fluorite-type CoSi2 (Fm-3m) | optB88-vdW | D(E) averaged from about 0.2 eV below to about 0.2 eV above EF: 0.353 states/eV per atom | average Fermi velocity: 7.372 10⁵ m/s
monoclinic TiHf2GeSi4 (Pm) | DFT (r2SCAN) | D(E) averaged from about 0.2 eV below to about 0.2 eV above EF: 0.413 states/eV per atom
monoclinic Mo3HfN4 (C2/m), ε_[100] = +1.2%, uniaxial | DFT-PBEsol | D(E) averaged from about 0.2 eV below to about 0.2 eV above EF: 0.391 states/eV per atom | energy relative to the unstrained structure: 2.879 meV/atom | stress along the uniaxial loading direction (positive for tension): 7.285 GPa
tetragonal NbHfPb2O6 (P4mm), at p = 10 GPa | RPBE | D(E) averaged from about 0.2 eV below to about 0.2 eV above EF: 0.370 states/eV per atom
orthorhombic CuNiRu (Fmm2) | DFT (LDA) | D(E) averaged from about 0.2 eV below to about 0.2 eV above EF: 1.462 states/eV per atom | average Fermi velocity: 2.491 10⁵ m/s
tetragonal NbTiCa2O6 (P4/mmm), using the Sr2TiNbO6 cell parameters | rVV10 | D(E) averaged from about 0.2 eV below to about 0.2 eV above EF: 0.214 states/eV per atom
monoclinic Bi2PtIn2 (C2/c), +1.2% isotropic strain within the (001) plane | DFT-PBEsol (remark: doubtful) | D(E) averaged from about 0.2 eV below to about 0.2 eV above EF: 0.492 states/eV per atom
AlMn2B2 MAB phase | WC | D(E) averaged from about 0.2 eV below to about 0.2 eV above EF: 0.523 states/eV per atom | DOS spin polarization near EF: 20.70 % | largest local spin magnetic moment μ_spin: 0.361 Bohr magnetons; vs experiment: ordered moment = 0.71 μB (for Mn, at 1.6 K, by neutron diffraction)
hexagonal Nb2Mg (P63/mmc) | r²SCAN+rVV10 | D(E) averaged from about 0.2 eV below to about 0.2 eV above EF: 0.643 states/eV per atom
W2AlN (P63/mmc) | DFT (r2SCAN) | D(E) averaged from about 0.2 eV below to about 0.2 eV above EF: 0.449 states/eV per atom
Mo4TiN5 (R-3m), on the lattice of Zr4TiN5 | DFT-PBEsol | D(E) averaged from about 0.2 eV below to about 0.2 eV above EF: 0.650 states/eV per atom
orthorhombic NiPtCo3Fe5 (Amm2), biaxially strained by +2% in the (001) plane, cell otherwise fixed | DFT-PBE | D(E) averaged from about 0.2 eV below to about 0.2 eV above EF: 0.936 states/eV per atom | DOS spin polarization near EF: -63.29 % | largest local spin magnetic moment μ_spin: 2.810 Bohr magnetons
monoclinic AsSb3 (Cm), +0.5% isotropic strain within the (100) plane | DFT-PBE (remark: doubtful) | D(E) averaged from about 0.2 eV below to about 0.2 eV above EF: 0.074 states/eV per atom
cubic RuVSi (F-43m) | rSCAN | D(E) averaged from about 0.2 eV below to about 0.2 eV above EF: 1.505 states/eV per atom | average Fermi velocity: 2.382 10⁵ m/s
tetragonal Hf4CN2 (I-4m2), -2.25% axial strain along [110] at fixed cross-section | DFT-PBE | D(E) averaged from about 0.2 eV below to about 0.2 eV above EF: 0.551 states/eV per atom | energy relative to the unstrained structure: 8.030 meV/atom | stress along the uniaxial loading direction (positive for tension): -8.534 GPa
monoclinic AgIrRu2 (C2/m) | DFT-PBEsol | D(E) averaged from about 0.2 eV below to about 0.2 eV above EF: 1.329 states/eV per atom | average Fermi velocity: 3.002 10⁵ m/s | direction-averaged Drude plasma frequency: 5.471 eV | directionally averaged resistivity–mean free path product: 6.417 10⁻¹⁶ Ω m²
tetragonal ordered Zr0.5Hf0.5N (P4/mmm) | DFT-PBEsol | D(E) averaged from about 0.2 eV below to about 0.2 eV above EF: 0.308 states/eV per atom | average Fermi velocity: 10.11 10⁵ m/s
rhombohedral PbAlAu2Li4 (R3m) | DFT-PBE | D(E) averaged from about 0.2 eV below to about 0.2 eV above EF: 0.290 states/eV per atom
monoclinic Ni2AuCoSi4 (Pm) | DFT-PBEsol | D(E) averaged from about 0.2 eV below to about 0.2 eV above EF: 0.294 states/eV per atom
Co4GeSi (P-6m2) | DFT-PBEsol | D(E) averaged from about 0.2 eV below to about 0.2 eV above EF: 0.977 states/eV per atom
orthorhombic PdIrSi2 (Pmn21) | DFT (r2SCAN) | D(E) averaged from about 0.2 eV below to about 0.2 eV above EF: 0.165 states/eV per atom
TiCrC2 (R-3m), -3.6% uniaxial strain along [0001] | DFT-PBE | D(E) averaged from about 0.2 eV below to about 0.2 eV above EF: 0.629 states/eV per atom | average Fermi velocity: 2.539 10⁵ m/s | energy relative to the unstrained structure: 17.81 meV/atom | stress along the uniaxial loading direction (positive for tension): -16.63 GPa
rhombohedral GaFe3Mn3Si (R3m), ε_[0001] = +1.5%, uniaxial | LAK | D(E) averaged from about 0.2 eV below to about 0.2 eV above EF: 0.567 states/eV per atom | DOS spin polarization near EF: -26.10 % | largest local spin magnetic moment μ_spin: 3.190 Bohr magnetons
ordered Ta0.5Nb0.5SSe, two-dimensional structure, +0.8% in-plane biaxial strain | AM05 | D(E) averaged from about 0.2 eV below to about 0.2 eV above EF: 0.524 states/eV per atom | energy relative to the unstrained structure: 1.275 meV/atom | average in-plane stress (tensile positive): 0.824 N/m